Simulation summary

Formula  Symmetry  System  Method  Remark  Result  observed
Ge2Si6VW3  C2/m  point defect As_Si (next to 1 Ge, 4 Si, 3 V and 2 W), 1 in 18  PBEsol  -  substitution energy 0.6 eV  -
(010) N3NbTiZr surface  Imm2  6.6 Å film  PBE  -  work function 2.7 eV  -
(001) Ge3Sn4 surface  C2/m  18.5 Å film  PBE  -  mean distance to the nearest neighbour 2.868 Å; distance between the film's outermost nuclei 16.24 Å; shortest distance between two atoms 2.737 Å  -
Ag2IrMn9N3  P-3m1  -  PBE+rVV10L  doubtful: it includes the strain energy of another functional's geometry  energy of mixing from Mn3IrN and Mn3AgN in the Pm-3m structure -4.645 meV/atom  -
ordered As2S1.5Se1.5  Cm  -  PBE+D3(BJ)  -  volume 22 Å³ per atom  -
S8Ti5  C2/m  -  PBEsol  -  lattice constant a 11.45 Å; lattice constant b 6.733 Å; lattice constant c 8.130 Å  -
Sb2Se5Sn2  Cm  -  PET-MAD-S 1.6 (machine-learned potential)  -  formation energy -0.3 eV per atom  Sb2Se5Sn2 (phase not stated): formation enthalpy = -338.6 kJ/mol (298 K, EMF)
Cd2InGa3O8  R-3m  neutral In interstitial, 28-atom cell, from the pure elements  r2SCAN  doubtful: it includes the strain energy of another functional's geometry  formation energy 4.9 eV  -
minium (lead(II,IV) oxide)  -  point defect V_Pb^× (3-fold site), 28-atom cell  HSE06@PBE  -  calculated widest gap near the Fermi level 1.226 eV; calculated gap between filled and empty levels 1.226 eV  undoped Pb3O4 (red lead, P42/mbc): band gap = 2.14 eV
tetragonal silicon disulfide  I-42d  -  PBEsol  doubtful: it includes the strain energy of another functional's geometry  formation energy -0.7 eV per atom  SiS2 (Ibam): formation enthalpy = -250 kJ/mol (298 K, thermochemical tables)
(100) Ir3V surface  I4/mmm  5.7 Å film  optB88-vdW  doubtful: it includes the strain energy of another functional's geometry  surface energy 3.6 J/m²  -
AlCu  P63/mmc  -  PBE+D3(BJ)  -  density of states within about 0.4 eV of the Fermi level 0.237 states/eV per atom  -
ZrSnO4  I41/a  -  PBEsol  -  volume 11 Å³ per atom  -
AlCdGaSe4  I-4  -  r2SCAN  -  volume 26 Å³ per atom  -
(010) silicon dioxide surface  Cc  13.2 Å film  HSE06@PBE  -  electron affinity 4.4 eV  SiO2 (amorphous): electron affinity = 0.9 eV (300 K, approximate)
(100) AlAs2Ga2P surface  Imm2  8.0 Å film  r2SCAN  -  electron affinity 4.0 eV  -